{"formula": "TlCdO2Cl", "sg": "R-3m", "xc": "r²SCAN+rVV10", "atomic volume [A^3/atom]": 18.1}
{"formula": "CsNaIn2Te4", "sg": "I422", "xc": "r²SCAN+rVV10", "atomic volume [A^3/atom]": 35.4}
{"formula": "HgS (mercury sulfide)", "sg": "R3m, no. 160", "measured": "HgS (F-43m): volume 25.05 Å³/atom (diffraction)", "xc": "GGA-PBE", "atomic volume [A^3/atom]": 26.3}
{"formula": "β-rubidium silanide", "xc": "r²SCAN+rVV10", "atomic volume [A^3/atom]": 17.6}
{"formula": "NaPdO2", "sg": "C2/m", "xc": "r²SCAN", "atomic volume [A^3/atom]": 11.4}
{"formula": "RbTeTl", "sg": "P2_1/m, no. 11", "xc": "r²SCAN+rVV10", "atomic volume [A^3/atom]": 39.9}
{"formula": "Cs2F6FeLi", "sg": "P-3m1, no. 164", "xc": "HSE", "atomic volume [A^3/atom]": 17.9}
{"formula": "FHf2O5Y", "sg": "Pc, no. 7", "xc": "r²SCAN", "atomic volume [A^3/atom]": 11.8}